* AlB$_5$N$_6$ (P$\bar{6}$2m, No. 189): HSE06@PBE calculated band gap 5.24 eV
* GaInSc$_2$O$_6$ (R$\bar{3}$, No. 148), R$\bar{3}$ atomic arrangement with 100% mixed pairs: revTPSS (remark: doubtful: it includes the strain energy of another functional's geometry) energy relative to the R3 order 9.919 meV/atom
* GeO2 (Cc): DFT-PBE electron effective mass 0.50 electron masses
* Nb$_2$LiNaSe$_6$ (R32, No. 155): DFT-PBE (remark: doubtful) density of states within about 0.2 eV of the Fermi level 0.197 states/eV per atom
* PbCs$_2$O$_3$ (Cmc2$_1$, No. 36), uniaxial strain ∥ [001]: +1%: PET-MAD-S 1.6 (machine-learned potential) energy relative to the unstrained cell 0.566 meV/atom, uniaxial stress, positive in tension 0.806 GPa
* InScY$_2$N$_4$ (I$\bar{4}$m2, No. 119): HSEsol calculated smallest direct gap 1.820 eV
* h-ScN (P63/mmc): DFT-PBE (remark: doubtful) mean electronic relative permittivity 8.149, long-wavelength refractive index (mean over directions) 2.855; vs observed: ScN (Fm-3m): electronic permittivity = 8.3 (film, spectroscopic ellipsometry), refractive index = 2.46
* WO$_3$ (P4/nmm, No. 129): DFT-PBEsol energy relative to the P21/c structure 3.94 meV/atom